Simulation summary

When cubic titanium hydride is calculated with r²SCAN, the average DOS within approximately ±0.2 eV of the Fermi level is 0.553 states/eV per atom and the average v$_{F}$ is 1.975 10⁵ m/s.
When L12 Pt$_{3}$Zn is calculated with GGA-PBE, the average DOS within approximately ±0.4 eV of the Fermi level is 0.748 states/eV per atom.
When a (001) surface slab of tricobalt tetraselenide (Co$_{3}$Se$_{4}$) (about 11 Å thick) is calculated with LDA (remark: doubtful), the net magnetization is 0.00 μB/atom.
We ran PET-OMat-S (machine-learned potential) on ordered GeS$_{0.5}$Se$_{0.25}$Te$_{0.25}$ (Cm) (remark: doubtful: it relaxed to a cell whose proportions differ from the given one's by over 8%) and found that its Hill-averaged shear modulus G$_{H}$ is 15.95 GPa, its Hill Young's modulus E$_{H}$ is 40.41 GPa, its Poisson's ratio (Hill) is 0.267, its v$_{L}$ (polycrystal) is 3.219 km s⁻¹, its isotropic aggregate V$_{S}$ is 1.815 km s⁻¹ and its θ$_{D}$ from elastic constants is 208.2 K.
We ran LDA on a two-dimensional (2D) nanosheet of boron arsenide (BAs) (Fmm2) (3 layers) and found that its E$_{vac}$ − E$_{CBM}$ is 4.50 eV.
When Ti$_{2}$PBr (P$\bar{6}$m2) is calculated with GGA-PBE, the average DOS within approximately ±0.2 eV of the Fermi level is 0.628 states/eV per atom, the average v$_{F}$ is 2.217 10⁵ m/s, the Hill-averaged shear modulus G$_{H}$ is 57.69 GPa, the Hill Young's modulus E$_{H}$ is 140.3 GPa, the C$_{11}$ is 142.8 GPa and the C$_{12}$ is 53.96 GPa.
We ran LDA on the CoNiSi$_{4}$(101) surface (P4/mmm) (9.2 Å film) and found that its workfunction is 5.17 eV.
We ran GGA-PBEsol on the (110) surface of B2 CoFe (Pm-3m) (15.8 Å film) and found that its net magnetization is 2.24 μB/atom.
When the neutral O vacancy (VO) (next to 3 In and 1 Mg) in InGaMgO$_{4}$ (R3m) (28-atom cell) is calculated with GGA-PBEsol, the average outward displacement of the defect's nearest neighbors is -0.011 Å and the greatest distance moved by any host atom is 0.074 Å.
We ran HSE on Pb substituting for Sn in Si2GeSn (P-4m2) (under +2.4% of biaxial strain in the (001) plane, 12.5% Pb) and found that its theoretical maximum gap around the Fermi energy is 0.577 eV and its theoretical HOMO-LUMO gap is 0.577 eV.
We ran GGA-PBE on Y$_{2}$ScIn$_{2}$N$_{5}$ (Immm) and found that its cell volume per atom is 13.4 Å³/atom.
We ran LDA on the CuAsN$_{2}$(110) surface (I$\bar{4}$2d) (6.4 Å film) and found that its surface formation energy is 1.12 J/m².
We ran EAM (force field) on the NiCu$_{4}$(100) surface (C2/m) (7.1 Å film) and found that its surface formation energy is 2.32 J/m².
When simple cubic germanium (Pm$\bar{3}$m) is calculated with GGA-PBE, the average DOS within approximately ±0.2 eV of the Fermi level is 0.459 states/eV per atom and the average v$_{F}$ is 14.19 10⁵ m/s.
We ran GGA-PBE on CaMnSi (P4/nmm) and found that its cell parameter a is 3.937 Å and its c-axis length is 7.746 Å. As measured, CaMnSi (P4/nmm) has a = 4.194 Å (300 K, powder X-ray diffraction).
When MnCoFeNi5 (P4/mmm) is calculated with PET-OMat-S (machine-learned potential), the C$_{44}$ is 116.1 GPa and the highest Γ-point phonon frequency of the simulation cell is 291.2 cm⁻¹.
We ran LDA on the ordered NiGe$_{0.5}$Si$_{0.5}$(001) surface (P2$_{1}$) (4.6 Å film) and found that its workfunction is 4.85 eV.
We ran BLYP on the (100) surface of TaNb3N4 (Imm2) (7.4 Å film) and found that its workfunction is 3.72 eV.
When HfSnGe$_{2}$Si$_{4}$O$_{16}$ (C2) is calculated with GGA-PBEsol (remark: doubtful: it includes the strain energy of another functional's geometry), the heat of formation is -2.43 eV per atom.
When the anti-CdI2-type silver subfluoride(11$\bar{2}$0) surface (5.9 Å film) is calculated with GGA-PBEsol, the surface formation energy is 0.82 J/m².
We ran GGA-PBEsol on Rb$_{2}$NaAgTi$_{2}$O$_{6}$ (C2) and found that its θ$_{D}$ from elastic constants is 247.0 K.
When a sheet of WMo2S6 (Cm) (1 layer) is calculated with PBE+D3(BJ), the E$_{vac}$ − E$_{CBM}$ is 4.02 eV.
When the (100) surface of Ba4BiSb (I4mm) (5.3 Å film) is calculated with PET-MAD-S 1.6 (machine-learned potential), the surface formation energy is 0.32 J/m².
When the Hf$_{3}$C$_{2}$N(100) surface (C2/m) (6.8 Å film) is calculated with GGA-PBEsol, the ⟨d$_{NN}$⟩ is 2.238 Å, the slab thickness between the outermost nuclei is 4.657 Å and the closest atom–atom distance is 2.189 Å.
We ran HSE on the InSc$_{2}$N$_{3}$(11$\bar{2}$0) surface (P3m1) (3.4 Å film) and found that its theoretical minimum direct energy gap is 2.383 eV.
When a (001)-oriented surface of magnesium metastannate (MgSnO$_{3}$) (C2/m) (6.0 Å film) is calculated with GGA-PBEsol, the surface formation energy is 0.90 J/m².
When Re incorporated on the Mo sublattice (ReMo) (site 2 of 2) in ordered W$_{0.5}$Mo$_{0.5}$SSe (Pm) (25% Re) is calculated with r2SCAN+D3(BJ), the cell parameter a is 5.602 Å, the lattice parameter b is 3.236 Å, the c-axis length is 12.69 Å, the mean distance between the dopant and its 6 nearest neighbours is 2.443 Å and the relative change in volume per atom is -0.210 %.
When a neutral Te-on-Bi antisite defect (TeBi) in a sheet of SrBiTe$_{2}$F (20-atom cell, from the pure elements) is calculated with r²SCAN (remark: doubtful: it includes the strain energy of another functional's geometry), the formation energy is 1.32 eV.
When a neutral interstitial H atom (H$_{\mathrm{i}}$) in beta-silicon nitride (P6$_{3}$/m) (42-atom cell) is calculated with TPSS (remark: doubtful: the moment doesn't fit the electron count, so bands are partly filled on this k-mesh), the total spin magnetic moment of the cell is 0.570 μ_B and the largest local magnetic moment (spin contribution) is 0.017 μ_B.
We ran GGA-PBEsol on a two-dimensional (2D) nanosheet of Bi$_{2}$Te$_{2}$S and found that its ionization energy is 5.43 eV.
We ran GGA-PBEsol on Ga incorporated on the Si sublattice (GaSi) (site 1 of 3) in 6H-silicon carbide (1 in 24) (remark: doubtful) and found that its mean distance between the dopant and its 4 nearest neighbours is 1.990 Å.
When the MoAl$_{2}$(010) surface (Cmmm) (6.1 Å film) is calculated with GGA-PBE, the surface formation energy is 1.83 J/m².